Simulation summary

- PtNi4Zn (Cmmm), spins ferromagnetic: DFT (PBEsol) E_f -0.1 eV/atom
- CdCr2VO6 (R3), R3 order with 12% unlike pairs: SOGGA11 (remark: doubtful: it includes the strain energy of another functional's geometry) E_f -1.5 eV/atom
- monoclinic In2O3 (No. 12), at 10 GPa: HSE06 hybrid DFT theoretical lowest direct bandgap 2.528 eV [measured: In2O3 (cubic bixbyite, Ia-3) at ambient pressure: band gap 2.7 eV (single crystal, photoemission)]
- cubic MgCoIrSn (No. 216), -1.5% biaxial strain in the (110) plane: HLE17 theoretical band gap 0.0 eV
- SiNH6F (R3m): HSE06+D3 a-axis length 4.541 Å, unit cell dimension c 15.43 Å, density 1.214 g/cc, mean NN distance 1.301 Å
- rhombohedral CsZnCdBO3Cl2 (No. 146), at 0.5 GPa: HSE06 hybrid DFT theoretical band gap 4.8 eV
- orthorhombic AgPbI3 (No. 63): MACE-MPA-0 (machine-learned potential) volume 38 Å³ per atom
- rhombohedral Pb7STe6 (No. 166): PET-OMAD-S (machine-learned potential) volume 32 Å³ per atom
- CsSrCO3F (P-6m2), -3% biaxial strain in the (11-20) plane: DFT (PBEsol) volume 17 Å³ per atom
- tetragonal VS2 (No. 136): PBEsol+SOC DOS near E_F (about ±0.2 eV) 0.776 states/eV per atom
- Zr2GeC MAX phase, +0.75% biaxial strain in the (0001) plane: MS2 DOS near E_F (about ±0.2 eV) 0.366 states/eV per atom
- C24H15F6O8PS8 (P-1): HSE06+D3 a-axis length 7.207 Å, cell length b 10.20 Å, unit cell dimension c 10.88 Å, density 1.926 g/cc, mean NN distance 1.312 Å [measured: a = 7.248, b = 10.268, c = 10.859 Å (270 K, synchrotron X-ray diffraction, on the paper's own axes)]